Relaxed structures from a DFT study of Re on Cu's site in Cu2O (Pn-3m)

They can include metastable forms and reference structures, such as a clean host or a free molecule. Learned potentials proposed many of the starting structures, and made any amorphous part.

A periodic cell (Cu35O18Re, charge +1, atomic moments summing to 1 μB), relaxed in r2SCAN with forces of up to 0.18 eV/Å left:
54
Lattice="0 -4.2466 -8.4931 -8.4931 0 4.2466 -4.2466 8.4931 0" pbc="T T T"
O -3.195 1.115 -7.456
Cu -6.297 4.247 -6.495
Cu -4.291 -2.133 -6.362
Cu -2.147 0.029 -6.414
Cu -4.268 2.211 -6.429
Cu -6.385 -0.017 -6.308
O -1.081 -1.091 -5.418
O -5.341 -1.103 -5.259
O -5.33 3.199 -5.296
O -9.56 3.29 -5.291
Cu -6.664 -2.211 -4.534
Cu -2.088 -2.109 -4.271
Cu -8.518 -0.049 -4.297
Cu -6.374 2.102 -4.267
Cu -10.714 2.274 -4.267
Cu -4.24 4.244 -4.263
Cu -4.249 -0.021 -4.247
Cu -8.444 4.268 -4.21
O -7.437 1.001 -3.25
O -3.167 1.045 -3.205
O -7.335 5.309 -3.17
O -7.321 -3.321 -3.098
Cu -8.699 -2.251 -2.332
Cu -6.327 -0.006 -2.203
Cu -4.156 6.453 -2.18
Cu -8.42 2.051 -2.114
Cu -4.224 2.107 -2.143
Cu -6.299 4.225 -2.115
Cu -8.406 6.348 -2.116
Cu -2.047 0.136 -2.048
Cu -10.456 4.186 -2.02
O -5.261 -1.061 -1.148
O -5.31 7.382 -1.051
O -9.408 3.105 -0.983
O -5.256 3.162 -1.048
Cu -8.509 -0.03 -0.115
Cu -10.562 6.371 -0.099
Cu -4.252 0.006 -0.046
Cu -2.043 2.014 -0.038
Cu -10.56 2.091 0.018
Cu -6.364 2.098 -0.038
Cu -4.228 4.266 -0.008
Cu -8.416 4.226 0.078
Cu -6.36 6.4 0.128
O -7.482 1.045 0.956
O -11.663 5.37 0.957
O -3.245 1.073 1.052
O -7.44 5.337 1.168
Cu -10.627 4.324 2.047
Cu -6.515 0.048 2.195
Cu -8.544 2.028 2.163
Cu -8.518 6.429 2.18
O -9.636 3.235 3.111
Re -8.517 0.094 4.215

A periodic cell (Cu35O18Re, charge +1, atomic moments summing to 4.9 μB), relaxed in r2SCAN with forces of up to 0.18 eV/Å left:
54
Lattice="0 -4.2466 -8.4931 -8.4931 0 4.2466 -4.2466 8.4931 0" pbc="T T T"
O -3.235 1.099 -7.512
Cu -4.248 -2.155 -6.451
Cu -4.254 2.237 -6.482
Cu -6.259 4.256 -6.485
Cu -2.202 0.035 -6.439
O -5.307 -1.096 -5.4
O -1.147 -1.047 -5.406
O -9.523 3.258 -5.27
O -5.242 3.259 -5.313
Cu -6.303 -2.119 -4.253
Cu -2.133 -2.086 -4.263
Cu -8.462 0.012 -4.259
Cu -4.286 -0.012 -4.33
Cu -6.326 2.184 -4.292
Cu -10.693 2.252 -4.261
Cu -8.439 4.287 -4.203
Cu -4.155 4.262 -4.223
O -7.404 1.115 -3.257
O -3.263 1.085 -3.277
O -7.353 5.325 -3.15
O -7.28 -3.126 -3.06
Cu -6.391 0.005 -2.201
Cu -2.223 -0.016 -2.246
Cu -4.293 2.112 -2.169
Cu -4.241 6.337 -2.174
Cu -8.482 -2.099 -2.116
Cu -4.235 -2.128 -2.14
Cu -8.429 2.111 -2.116
Cu -6.326 4.236 -2.09
Cu -10.494 4.245 -2.029
O -5.43 7.365 -1.214
O -5.36 -1.076 -1.134
O -9.46 3.134 -1
O -5.323 3.116 -1.037
Cu -8.568 -0.016 -0.079
Cu -4.293 -0.033 -0.063
Cu -2.039 1.992 -0.013
Cu -10.61 2.114 -0.012
Cu -6.406 2.051 -0.003
Cu -4.272 4.218 -0.023
Cu -10.595 6.345 -0.025
Cu -6.421 6.369 -0.023
Cu -8.462 4.254 0.058
O -7.489 0.98 1.028
O -3.21 0.994 1.005
O -11.581 5.294 1.106
O -7.441 5.353 1.112
Cu -10.541 4.207 2.149
Cu -6.376 4.25 2.104
Cu -6.476 -0.005 2.218
Cu -8.478 2.011 2.191
Cu -8.492 6.407 2.178
O -9.507 3.142 3.222
Re -8.485 0.002 4.233

A periodic cell (Cu35O18Re, atomic moments summing to 3.9 μB), relaxed in r2SCAN with forces of up to 0.21 eV/Å left:
54
Lattice="0 -4.2466 -8.4931 -8.4931 0 4.2466 -4.2466 8.4931 0" pbc="T T T"
Re -0.01 -4.234 -8.489
O -3.223 1.116 -7.445
Cu -6.257 4.233 -6.466
Cu -4.23 -2.142 -6.414
Cu -2.213 0.043 -6.37
Cu -4.272 2.249 -6.431
O -5.289 -1.062 -5.377
O -1.185 -1.068 -5.341
O -9.565 3.266 -5.283
O -5.283 3.236 -5.225
Cu -6.361 -2.106 -4.307
Cu -8.482 -0.006 -4.254
Cu -4.279 0.014 -4.283
Cu -2.18 -2.11 -4.212
Cu -2.144 2.134 -4.229
Cu -6.373 2.17 -4.22
Cu -10.78 2.341 -4.228
Cu -8.489 4.284 -4.206
Cu -4.2 4.26 -4.16
O -7.472 1.106 -3.209
O -3.261 1.104 -3.208
O -7.315 -3.065 -3.056
O -7.428 5.311 -3.117
Cu -6.428 0.027 -2.154
Cu -2.205 0.019 -2.171
Cu -8.541 -2.097 -2.096
Cu -4.27 -2.103 -2.11
Cu -8.506 2.136 -2.101
Cu -4.291 2.153 -2.12
Cu -10.568 4.258 -2.053
Cu -6.364 4.25 -2.068
Cu -4.219 6.357 -2.145
O -5.436 7.342 -1.188
O -5.362 -1.03 -1.104
O -9.53 3.174 -1
O -5.316 3.183 -1.01
Cu -8.569 -0.009 -0.084
Cu -4.288 0.001 -0.033
Cu -1.982 1.939 -0.007
Cu -6.409 2.104 -0.007
Cu -4.271 4.274 0.02
Cu -10.593 6.365 -0.019
Cu -8.493 4.264 0.056
Cu -6.381 6.39 0.077
O -7.489 1.016 0.981
O -3.2 1.009 1.041
O -11.583 5.314 1.105
O -7.47 5.345 1.133
Cu -10.542 4.214 2.135
Cu -6.384 4.261 2.127
Cu -6.512 0.042 2.229
Cu -8.482 2.008 2.19
Cu -8.535 6.419 2.169
O -9.522 3.148 3.206

A periodic cell (Cu35O18Re), relaxed in r2SCAN with forces of up to 0.15 eV/Å left:
54
Lattice="0 -4.2466 -8.4931 -8.4931 0 4.2466 -4.2466 8.4931 0" pbc="T T T"
O -3.199 0.971 -7.367
Cu -4.331 -2.155 -6.368
Cu -6.303 4.205 -6.357
Cu -2.141 -0.078 -6.298
Cu -4.229 2.178 -6.342
O -9.535 3.034 -5.39
O -5.375 -1.057 -5.317
O -1.031 -1.076 -5.221
O -5.335 3.133 -5.158
Cu -6.505 -2.368 -4.581
Cu -8.652 -0.063 -4.278
Cu -4.313 0.01 -4.27
Cu -8.577 4.181 -4.308
Cu -2.163 -2.12 -4.222
Cu -10.677 2.092 -4.243
Cu -6.453 2.055 -4.184
Cu -2.124 2.135 -4.218
Cu -4.326 4.275 -4.122
Re -12.473 4.387 -3.941
O -7.571 0.968 -3.198
O -3.252 1.083 -3.213
O -7.553 5.307 -3.247
O -7.221 -3.005 -2.841
Cu -8.99 -2.274 -2.343
Cu -10.639 3.773 -2.307
Cu -4.274 -2.073 -2.161
Cu -4.301 2.174 -2.159
Cu -6.457 4.274 -2.188
Cu -6.411 0.043 -2.111
Cu -2.14 0.148 -2.089
Cu -8.518 2.073 -2.058
Cu -4.115 6.622 -2.01
O -5.323 -1.031 -1.091
O -5.353 3.27 -1.117
O -0.909 -0.689 -0.988
O -9.476 3.195 -0.947
Cu -8.461 0.034 0.025
Cu -4.268 0.012 -0.015
Cu -2.204 2.089 0.003
Cu -6.378 2.176 -0.04
Cu -4.273 4.243 0.009
Cu -8.342 4.3 -0.018
Cu -10.598 6.476 0.076
Cu -6.069 6.62 0.151
O -7.24 5.423 0.936
O -3.239 1.011 1.118
O -7.396 1.115 1.059
O -11.759 5.454 1.075
Cu -8.398 6.358 2.019
Cu -8.493 2.158 2.14
Cu -10.724 4.331 2.1
Cu -6.336 4.28 2.058
Cu -6.388 -0.009 2.177
O -9.712 3.175 3.097

A periodic cell (Cu35O18Re, atomic moments summing to 1.9 μB), relaxed in r2SCAN with forces of up to 0.25 eV/Å left:
54
Lattice="0 -4.2466 -8.4931 -8.4931 0 4.2466 -4.2466 8.4931 0" pbc="T T T"
Re -0.011 -4.232 -8.479
O -3.201 1.119 -7.399
Cu -6.278 4.252 -6.46
Cu -4.284 -2.16 -6.439
Cu -2.178 0.017 -6.371
Cu -4.258 2.282 -6.416
O -5.334 -1.103 -5.369
O -1.118 -1.102 -5.385
O -9.505 3.243 -5.254
O -5.287 3.259 -5.204
Cu -6.442 -2.225 -4.411
Cu -8.502 -0.043 -4.289
Cu -4.34 0.002 -4.292
Cu -2.146 -2.087 -4.239
Cu -2.145 2.137 -4.237
Cu -6.376 2.166 -4.228
Cu -10.728 2.29 -4.214
Cu -8.429 4.276 -4.196
Cu -4.232 4.296 -4.13
O -7.461 1.049 -3.252
O -3.339 1.147 -3.262
O -7.282 -3.197 -3.064
O -7.393 5.356 -3.121
Cu -8.67 -2.266 -2.23
Cu -6.421 0.001 -2.17
Cu -2.268 0.091 -2.215
Cu -4.267 -2.103 -2.108
Cu -8.456 2.079 -2.109
Cu -4.327 2.19 -2.123
Cu -6.354 4.277 -2.064
Cu -10.504 4.191 -2.015
Cu -4.104 6.534 -1.999
O -5.477 7.485 -1.173
O -5.393 -1.072 -1.102
O -9.444 3.124 -0.967
O -5.32 3.224 -0.981
Cu -8.551 -0.021 -0.097
Cu -4.353 0.001 -0.029
Cu -2.029 1.972 -0.024
Cu -6.409 2.113 0.002
Cu -4.264 4.312 0.046
Cu -10.632 6.362 0.012
Cu -8.438 4.271 0.059
Cu -6.299 6.503 0.177
O -7.481 1.001 0.979
O -3.248 1.013 1.013
O -7.418 5.372 1.113
O -11.657 5.373 1.156
Cu -10.591 4.26 2.141
Cu -6.381 4.257 2.124
Cu -6.482 0.006 2.23
Cu -8.5 1.982 2.188
Cu -8.463 6.422 2.188
O -9.564 3.148 3.159

A periodic cell (Cu35O18Re, charge -1, atomic moments summing to 2.9 μB), relaxed in r2SCAN with forces of up to 0.21 eV/Å left:
54
Lattice="0 -4.2466 -8.4931 -8.4931 0 4.2466 -4.2466 8.4931 0" pbc="T T T"
O -2.96 1.142 -7.545
Cu -4.061 2.216 -6.472
Cu -6.262 -0.074 -6.352
Cu -2.142 0.03 -6.373
Cu -6.181 4.254 -6.404
Cu -4.197 -2.163 -6.301
O -9.454 3.042 -5.462
O -5.207 3.109 -5.285
O -5.214 -1.076 -5.223
O -1.309 -1.084 -5.18
Cu -6.596 -2.3 -4.802
Cu -8.459 -0.059 -4.422
Cu -6.319 2.041 -4.29
Cu -8.496 4.105 -4.318
Cu -4.235 0.032 -4.154
Cu -10.946 2.831 -4.198
Cu -4.268 4.276 -4.21
Re -8.434 -3.898 -4.111
Cu -2.33 -2.181 -4.133
O -7.437 0.975 -3.281
O -3.207 1.193 -3.168
O -7.59 5.177 -3.114
O -7.235 -2.772 -2.91
Cu -8.453 2.055 -2.192
Cu -6.35 0.055 -2.116
Cu -2.17 0.157 -2.064
Cu -4.251 2.263 -2.1
Cu -6.416 4.238 -2.06
Cu -10.587 4.327 -2.08
Cu -8.523 6.357 -2.059
Cu -4.267 6.54 -2.056
Cu -8.608 -2.019 -1.973
O -9.51 3.14 -1.143
O -5.28 -0.984 -1.036
O -5.275 3.295 -0.978
O -5.377 7.58 -1.004
Cu -8.428 4.176 -0.064
Cu -8.597 -0.013 -0.044
Cu -10.583 2.143 -0.031
Cu -6.35 2.121 -0.047
Cu -2.077 2.145 -0.02
Cu -4.125 4.349 -0.001
Cu -10.642 6.472 0.013
Cu -4.217 0.049 0.057
Cu -6.306 6.41 0.066
O -7.428 1.003 0.924
O -7.298 5.174 0.998
O -3.112 1.072 1.111
O -11.775 5.458 1.062
Cu -8.512 2.075 2.049
Cu -10.676 4.316 1.996
Cu -8.399 6.209 2.04
Cu -6.338 -0.039 2.071
O -9.634 3.226 3.024

A periodic cell (Cu35O18Re, charge -1, atomic moments summing to 2.9 μB), relaxed in r2SCAN with forces of up to 0.31 eV/Å left:
54
Lattice="0 -4.2466 -8.4931 -8.4931 0 4.2466 -4.2466 8.4931 0" pbc="T T T"
O -3.206 1.037 -7.323
Cu -5.78 4.201 -6.839
Cu -4.228 -2.077 -6.335
Cu -2.145 -0.054 -6.309
Cu -4.308 2.193 -6.331
O -5.267 -0.854 -5.442
O -1.022 -1.123 -5.316
O -9.585 3.16 -5.32
O -5.481 3.148 -5.201
Cu -6.245 -1.998 -4.405
Cu -8.659 -0.057 -4.282
Cu -4.285 4.193 -4.297
Cu -2.1 -2.13 -4.231
Cu -4.229 0.073 -4.235
Cu -6.543 2.079 -4.198
Cu -2.174 2.087 -4.194
Cu -10.721 2.194 -4.191
Cu -8.537 4.201 -4.229
O -7.173 -3.001 -3.205
O -7.568 0.943 -3.186
O -7.447 5.293 -3.224
O -3.184 1.044 -3.071
Cu -4.087 6.271 -2.307
Cu -8.479 -2.149 -2.209
Cu -4.179 -2.057 -2.18
Cu -6.361 0.009 -2.162
Cu -10.641 4.102 -2.242
Cu -1.995 0.024 -2.092
Cu -8.582 2.038 -2.113
Cu -4.24 2.145 -2.054
Cu -6.394 4.255 -2.137
O -5.22 7.222 -1.242
O -5.193 -0.952 -1.122
O -9.621 3.114 -1.053
O -5.303 3.253 -1.057
Cu -8.545 4.234 -0.068
Cu -10.491 6.404 -0.133
Cu -8.465 -0.002 -0.048
Cu -6.381 2.184 -0.027
Cu -6.3 6.359 -0.018
Cu -4.238 0.025 0.116
Cu -2.132 1.937 0.095
Cu -4.241 4.254 0.066
O -11.546 5.252 0.823
O -7.431 1.099 1.004
O -7.519 5.369 0.958
O -3.202 0.95 1.301
Cu -10.628 4.205 2.023
Cu -6.42 4.367 2.022
Cu -6.38 0.033 2.111
Cu -8.582 6.333 2.098
Cu -8.564 2.03 2.169
O -9.722 3.119 3.174
Re -8.306 0.015 4.106

A periodic cell (Cu35O18Re, charge -1, atomic moments summing to 1 μB), relaxed in r2SCAN with forces of up to 0.29 eV/Å left:
54
Lattice="0 -4.2466 -8.4931 -8.4931 0 4.2466 -4.2466 8.4931 0" pbc="T T T"
O -3.16 1.105 -7.409
Cu -4.251 -2.095 -6.352
Cu -2.151 0.002 -6.361
Cu -4.149 2.324 -6.385
Cu -6.303 4.227 -6.38
O -9.458 3.138 -5.406
O -1.112 -1.088 -5.309
O -5.225 -0.958 -5.283
O -5.301 3.189 -5.196
Cu -6.487 -2.272 -4.768
Cu -8.575 -0.038 -4.384
Cu -8.489 4.233 -4.293
Cu -2.185 -2.098 -4.223
Cu -4.185 0.057 -4.185
Cu -6.382 2.077 -4.23
Cu -10.661 2.303 -4.225
Cu -4.304 4.336 -4.165
Re -8.194 -4.003 -4.1
O -7.465 0.934 -3.281
O -7.494 5.319 -3.179
O -3.149 1.132 -3.118
O -7.146 -2.806 -2.936
Cu -8.907 -2.306 -2.323
Cu -8.49 2.016 -2.209
Cu -10.588 4.155 -2.198
Cu -4.24 -2.08 -2.099
Cu -6.341 0.056 -2.124
Cu -4.224 2.213 -2.094
Cu -6.401 4.292 -2.124
Cu -2.06 0.146 -2.019
Cu -4.142 6.604 -1.947
O -5.298 -1.015 -1.058
O -9.51 3.092 -1.12
O -5.304 3.283 -1.056
O -5.285 7.614 -0.875
Cu -8.515 0 -0.082
Cu -6.367 2.143 -0.071
Cu -8.46 4.182 -0.083
Cu -4.258 0.03 0.031
Cu -10.579 2.106 -0.004
Cu -2.085 2.084 -0.028
Cu -4.239 4.317 0.033
Cu -6.289 6.424 0.112
Cu -10.613 6.484 0.057
O -7.428 1.045 0.941
O -7.389 5.235 0.978
O -3.199 1.062 1.097
O -11.777 5.502 1.082
Cu -10.718 4.352 2.049
Cu -8.427 6.313 2.046
Cu -6.399 0.009 2.146
Cu -8.485 2.086 2.11
Cu -6.332 4.242 2.104
O -9.679 3.217 3.023

A periodic cell (Cu35O18Re, atomic moments summing to 3.9 μB), relaxed in r2SCAN with forces of up to 0.22 eV/Å left:
54
Lattice="0 -4.2466 -8.4931 -8.4931 0 4.2466 -4.2466 8.4931 0" pbc="T T T"
O -2.992 1.147 -7.563
Cu -4.095 2.224 -6.505
Cu -6.276 -0.074 -6.352
Cu -2.133 0.056 -6.396
Cu -6.226 4.246 -6.413
Cu -4.2 -2.154 -6.333
O -9.44 3.097 -5.436
O -5.21 3.145 -5.324
O -5.232 -1.094 -5.243
O -1.28 -1.043 -5.201
Cu -6.583 -2.301 -4.711
Cu -8.453 -0.016 -4.357
Cu -6.312 2.084 -4.297
Cu -8.46 4.15 -4.301
Cu -4.242 0.016 -4.177
Cu -10.948 2.814 -4.218
Cu -4.249 4.273 -4.225
Re -8.484 -3.978 -4.125
Cu -2.288 -2.141 -4.141
O -7.421 1.037 -3.254
O -3.201 1.164 -3.192
O -7.541 5.219 -3.111
O -7.277 -2.819 -2.951
Cu -8.46 2.09 -2.16
Cu -6.357 0.065 -2.111
Cu -2.184 0.107 -2.095
Cu -4.237 2.227 -2.117
Cu -6.393 4.238 -2.064
Cu -10.587 4.33 -2.088
Cu -8.516 6.365 -2.058
Cu -4.263 6.484 -2.077
Cu -8.603 -1.992 -2
O -9.528 3.164 -1.12
O -5.31 -1.003 -1.041
O -5.265 3.258 -0.999
O -5.393 7.519 -1.04
Cu -8.432 4.188 -0.055
Cu -8.587 -0.001 -0.004
Cu -4.232 0.044 0.022
Cu -10.592 2.147 -0.029
Cu -6.347 2.118 -0.036
Cu -2.078 2.161 -0.006
Cu -4.126 4.314 -0.01
Cu -10.649 6.438 0.009
Cu -6.361 6.373 0.022
O -7.426 1.026 0.979
O -7.327 5.182 1.027
O -3.125 1.065 1.083
O -11.736 5.404 1.078
Cu -10.634 4.286 2.033
Cu -6.345 -0.027 2.09
Cu -8.495 2.079 2.081
Cu -8.401 6.24 2.07
O -9.572 3.221 3.077

A periodic cell (Cu79O40Re, charge +2, atomic moments summing to 1.9 μB), relaxed in r2SCAN:
120
Lattice="4.2466 8.4931 8.4931 8.4931 -4.2466 8.4931 4.2466 8.4931 -8.4931" pbc="T T T"
Cu 6.387 6.355 -4.223
Cu 4.267 8.513 -4.194
Cu 6.391 10.617 -4.248
O 5.269 5.318 -3.206
O 5.338 9.581 -3.158
Cu 6.336 4.236 -2.165
Cu 4.227 6.394 -2.142
Cu 8.462 6.38 -2.149
Cu 6.39 8.505 -2.099
Cu 8.511 10.611 -2.112
O 3.203 3.218 -1.122
O 7.418 11.669 -1.078
O 7.441 7.426 -1.043
Cu 2.2 2.161 -0.01
Cu 4.269 4.25 -0.034
Cu 8.462 4.223 -0.049
Re 12.715 4.252 0.023
Cu 10.721 6.256 0.006
Cu 6.381 6.358 0.008
Cu 4.25 8.498 -0.006
Cu 8.498 8.493 0.009
Cu 6.372 10.604 -0.001
Cu 10.619 10.609 0.009
Cu 8.468 12.724 -0.007
O 9.541 5.268 1.012
O 9.505 13.819 1.04
O 1.215 1.091 1.117
O 5.358 1.067 1.092
O 5.321 5.287 1.057
O 5.318 9.539 1.065
O 9.556 9.553 1.068
Cu 10.753 4.255 1.982
Cu 8.489 14.999 2.026
Cu 4.291 2.133 2.138
Cu 2.15 4.248 2.121
Cu 6.394 4.252 2.127
Cu 4.242 6.344 2.105
Cu 8.499 6.338 2.09
Cu 12.761 6.323 2.119
Cu 6.374 8.478 2.128
Cu 10.606 8.484 2.126
Cu 8.483 10.6 2.131
Cu 10.585 12.77 2.098
Cu 2.245 0.019 2.201
Cu 8.496 2.124 2.153
Cu 6.35 12.696 2.159
O 11.663 7.381 3.15
O 11.628 11.667 3.14
O 3.206 3.183 3.183
O 7.452 3.204 3.202
O 11.711 3.237 3.197
O 7.445 7.403 3.165
O 7.414 11.634 3.211
O 3.25 -1.09 3.252
Cu 8.508 0.008 4.247
Cu 10.629 2.166 4.229
Cu 6.389 6.351 4.233
Cu 8.487 8.477 4.226
Cu 12.716 8.461 4.211
Cu 10.595 10.59 4.214
Cu 8.461 12.727 4.249
Cu 12.682 12.741 4.195
Cu 4.308 -0.012 4.301
Cu 6.399 2.138 4.273
Cu 4.27 4.243 4.253
Cu 8.499 4.266 4.273
Cu 10.596 6.381 4.259
Cu 6.347 10.567 4.271
O 5.364 1.064 5.349
O 9.556 1.102 5.283
O 5.335 5.309 5.315
O 9.527 5.352 5.338
O 5.258 9.506 5.309
O 9.544 9.53 5.293
O 13.784 9.521 5.277
O 13.737 13.812 5.254
Cu 10.637 0.05 6.328
Cu 14.851 8.473 6.345
Cu 8.501 10.621 6.334
Cu 12.721 10.588 6.329
Cu 14.761 12.702 6.286
Cu 6.4 -0.033 6.404
Cu 8.5 2.139 6.372
Cu 6.389 4.231 6.366
Cu 10.607 4.276 6.365
Cu 4.241 6.361 6.351
Cu 8.466 6.407 6.415
Cu 12.755 6.395 6.386
Cu 10.603 8.482 6.367
Cu 8.483 -2.252 6.477
Cu 6.197 8.484 6.532
O 15.815 11.631 7.348
O 7.434 3.179 7.448
O 11.672 3.212 7.417
O 11.683 7.455 7.439
O 11.657 11.659 7.373
O 7.473 -1.078 7.473
O 7.42 7.476 7.49
Cu 8.528 0.017 8.502
Cu 10.623 2.145 8.487
Cu 8.502 4.243 8.494
Cu 10.615 6.388 8.484
Cu 6.259 6.475 8.502
Cu 8.522 8.515 8.531
Cu 12.74 8.499 8.52
Cu 10.631 10.609 8.479
Cu 14.817 10.597 8.496
O 9.557 5.319 9.537
O 9.586 1.074 9.565
O 13.804 9.542 9.601
Cu 8.487 2.125 10.602
Cu 10.606 4.234 10.59
Cu 12.761 6.346 10.633
Cu 8.529 6.353 10.648
Cu 10.659 8.492 10.65
O 11.655 3.153 11.648
O 11.71 7.408 11.703
Cu 10.591 2.094 12.707
Cu 12.715 4.219 12.699
Cu 10.596 6.37 12.725

A periodic cell (Cu79O40Re, atomic moments summing to 3.8 μB), relaxed in r2SCAN with forces of up to 0.18 eV/Å left:
120
Lattice="4.2466 8.4931 8.4931 8.4931 -4.2466 8.4931 4.2466 8.4931 -8.4931" pbc="T T T"
Cu 6.377 6.366 -4.233
Cu 4.261 8.509 -4.189
Cu 6.392 10.621 -4.235
O 5.29 5.318 -3.192
O 5.337 9.578 -3.152
Cu 2.133 4.256 -2.157
Cu 6.354 4.243 -2.147
Cu 4.239 6.378 -2.122
Cu 8.483 6.371 -2.137
Cu 6.39 8.497 -2.103
Cu 8.509 10.606 -2.121
Cu 6.377 12.722 -2.137
O 3.207 3.198 -1.113
O 7.442 7.417 -1.05
O 7.439 11.669 -1.072
Cu 2.148 2.143 -0.038
Cu 4.258 4.24 -0.024
Cu 8.477 4.22 -0.015
Cu 10.775 6.198 -0.004
Cu 6.377 6.355 0.001
Cu 4.248 8.494 -0.006
Cu 8.508 8.476 -0.002
Cu 6.379 10.612 -0.009
Cu 8.489 12.728 -0.003
O 9.55 5.265 1.047
O 5.315 9.551 1.048
O 9.555 9.552 1.046
O 9.528 13.81 1.047
O 5.332 1.069 1.081
O 5.317 5.285 1.052
O 1.176 1.17 1.183
Cu 10.734 4.222 2.017
Cu 8.48 14.975 2.03
Cu 4.263 2.129 2.134
Cu 8.493 2.126 2.149
Cu 6.383 4.237 2.121
Cu 4.239 6.346 2.097
Cu 8.52 6.345 2.106
Cu 6.381 8.489 2.101
Cu 10.597 8.498 2.124
Cu 8.493 10.609 2.109
Cu 6.37 12.724 2.142
Cu 10.595 12.768 2.105
Cu 2.185 0.004 2.174
Cu 12.721 6.408 2.159
O 7.453 7.425 3.147
O 3.225 -1.082 3.227
O 3.185 3.19 3.176
O 7.438 3.192 3.202
O 11.699 3.204 3.237
O 11.629 7.445 3.212
O 7.447 11.669 3.186
O 11.647 11.682 3.152
Cu 8.499 -0.008 4.246
Cu 4.267 4.236 4.229
Cu 6.403 6.356 4.205
Cu 8.486 8.49 4.221
Cu 6.369 10.597 4.219
Cu 10.6 10.612 4.217
Cu 8.493 12.744 4.238
Cu 12.706 12.742 4.212
Cu 4.284 -0.005 4.275
Cu 6.392 2.117 4.266
Cu 10.619 2.139 4.264
Cu 8.5 4.245 4.262
Cu 10.586 6.375 4.275
Cu 12.723 8.495 4.253
O 5.29 9.526 5.24
O 5.345 1.052 5.335
O 9.543 1.066 5.3
O 5.361 5.286 5.269
O 9.534 5.311 5.335
O 9.552 9.539 5.282
O 13.804 9.542 5.306
O 13.763 13.821 5.259
Cu 4.267 6.324 6.319
Cu 8.501 10.61 6.334
Cu 12.728 10.606 6.348
Cu 14.803 12.732 6.311
Cu 8.509 -2.245 6.449
Cu 6.397 -0.034 6.382
Cu 8.496 2.126 6.377
Cu 6.393 4.235 6.361
Cu 10.607 4.25 6.382
Cu 8.468 6.393 6.374
Cu 12.751 6.39 6.386
Cu 10.608 8.496 6.364
Cu 6.255 8.511 6.463
O 15.816 11.566 7.296
O 7.468 -1.076 7.435
O 7.436 3.185 7.441
O 11.674 3.19 7.435
O 7.442 7.475 7.435
O 11.677 7.452 7.433
O 11.662 11.669 7.4
Cu 8.506 0.008 8.486
Cu 6.373 2.119 8.489
Cu 10.612 2.127 8.491
Cu 8.482 4.262 8.489
Cu 10.613 6.387 8.484
Cu 6.218 6.542 8.49
Re 4.248 8.49 8.487
Cu 8.515 8.519 8.498
Cu 12.739 8.498 8.506
Cu 10.621 10.614 8.486
Cu 14.845 10.598 8.524
O 9.545 5.327 9.534
O 9.554 1.068 9.556
O 13.789 9.539 9.596
Cu 10.62 0.011 10.614
Cu 8.483 2.131 10.605
Cu 10.596 4.244 10.586
Cu 8.504 6.372 10.62
Cu 12.752 6.362 10.607
Cu 10.636 8.495 10.631
O 11.646 3.156 11.63
O 11.699 7.42 11.677
Cu 10.593 2.108 12.711
Cu 12.724 4.225 12.666
Cu 10.613 6.372 12.718
